First-principles data

[r2SCAN] tetragonal LaZn11 (I41/amd): magnetization M = 0.00 μ_B/atom
[r2SCAN] tetragonal Co4Ir (120) (I4/m): work function Φ = 4.62 eV
[HSE06] monoclinic CdMg2Se3 (Cc), V_Se⁰, Se-rich: formation energy E_f = 3.47 eV
[r2SCAN] Th3P4-type La3Te4: atomic volume = 32.8 Å³ per atom [lab value: volume = 31.79 Å³/atom (diffraction)]
[r2SCAN] orthorhombic NbTa (Cmmm): elongation of the equilibrium crystal habit = 1.01, flatness of the Wulff construction = 1, average surface energy of the equilibrium crystal shape = 2.47 J m-2, nanoparticle formation energy (size 5 nm) = 0.350 eV atom⁻¹, Wulff crystal sphericity = 0.96
[HSE06+D3] tetragonal As4CdIn2Si (I-42m): magnetization M = 0.00 μ_B/atom
[PBEsol] monoclinic C2Mo5 (31-1) (C2/c): surface energy σ = 3.07 J m-2
[B3LYP] monoclinic CO15Zn16 (Cm): site magnetic moment (max.) = 0.86 Bohr magnetons, μ_0M = 0.00 T, energy gain of the FM state over the most stable alternative spin configuration = -3 meV per magnetic atom
[r2SCAN] tetragonal LaPtZr (P4/nmm), V_Zr⁰, Zr-rich: formation energy E_f = 2.47 eV
[r2SCAN] scheelite-type gadolinium vanadate (remark: without LO-TO splitting): highest-frequency Γ mode without LO–TO splitting = 847 cm^-1 [lab value: highest zone-centre phonon = 830 cm⁻¹ (Raman)]
[DD-RSH-CAM with spin-orbit coupling] tetragonal AlHg2LiSe4 (I-4): calculated bandgap energy = 2.18 eV
[r2SCAN+rVV10] tetragonal RuTa4 (210) (I4/m): surface energy σ = 3.12 J m-2